DFT results

According to DFT-PBEsol, Cd substituting for Al in Zr3Ta2AlC2 (P3m1) (1 in 4) has a substitution energy of 0.90 eV. At the hybrid DFT (HSE06) level, a chlorine substitutional on sulfur (Cl_S) in Cd5STe4 (I-4m2) (1 in 5) shows a calculated largest spacing between adjacent energy levels near the Fermi level of 1.330 eV and a calculated E_gap (HOMO-LUMO) of 0.000 eV. According to DFT-PBEsol, the (101) surface of YGa6 (P4/nbm) (4.6 Å film) has a vacuum work function of 4.43 eV. According to WC, Ga5N2As2Sb (R3m) has a calculated energy gap of 0.00 eV. At the r2SCAN+SOC level, the (010) surface of Cs2PdS2 (Immm) (14.7 Å film) shows an ionisation energy of 3.78 eV. At the EAM (force field) level, Ti5CuAl4 (P4/mmm) shows a mean atomic volume of 16.8 Å3/atom. According to SCAN+rVV10, Zr substituting for Mg in MgAl2O4 (Cmcm) (1 in 6) (remark: doubtful: it includes the strain energy of another functional's geometry) has a substitution energy of 4.59 eV. At the DFT (r2SCAN) level, Bi substituting for Ge (next to 4 Mo and 2 Ni) in Ni2MoGe3 (Pmc21) (1 in 12) shows a length of lattice vector a of 3.555 Å, a lattice parameter b of 8.983 Å, a cell parameter along the c axis of 5.440 Å, an average bond length at the dopant site (6 nearest neighbors) of 2.640 Å and a lattice volume change on a per-atom basis of 3.163 %. At the DFT-PBEsol level, a (001)-oriented surface of VPd2NiGe2 (P-4m2) (6.6 Å film) shows a vacuum work function of 4.66 eV. According to DFT (LDA), a tin substitutional on gallium (Sn_Ga) in GaPSe4 (P-42c) (1 in 4) (remark: doubtful: the moment doesn't fit the electron count, so bands are partly filled on this k-mesh) has a total magnetization of the cell of 0.772 Bohr magnetons and a largest atomic spin magnetic moment of 0.134 Bohr magnetons. At the hybrid DFT (HSE06) level, an aluminum substitutional on tin (Al_Sn) in NiAs-type SnCu (P6_3/mmc) (1 in 16) shows a N(E) within ~0.4 eV of E_F of 0.246 states/eV per atom. According to WC, a neutral Mg-on-Ti antisite (site 3 of 3) in MgTi5Ni6 (C2/m) (24-atom cell, from the pure elements) (remark: doubtful: it includes the strain energy of another functional's geometry) has a defect formation enthalpy ΔH_f of -0.12 eV. When bulk BaCrO4 (Pnma) is measured, the band gap is 2.63 eV (powder, UV-visible diffuse reflectance). At the DFT (r2SCAN) level, a (001)-oriented surface of BaCrO4 (Cmcm) (11.9 Å film) shows a calculated energy gap of 2.63 eV. According to r2SCAN+D3(BJ)+SOC, the (010) surface of eta-AuSn4 (Ccce) (5.9 Å film) has a surface energy σ of 0.55 J/m2. At the MACE-MPA-0 (machine-learned potential) level, Ga substituting for Sn in SnSi5C6 (Pmm2) (1 in 6) shows a substitution energy of -1.21 eV. At the r2SCAN+rVV10 level, Ca2Ni3CuGa4 (P-4m2) shows a N(E) within ~0.4 eV of E_F of 0.535 states/eV per atom.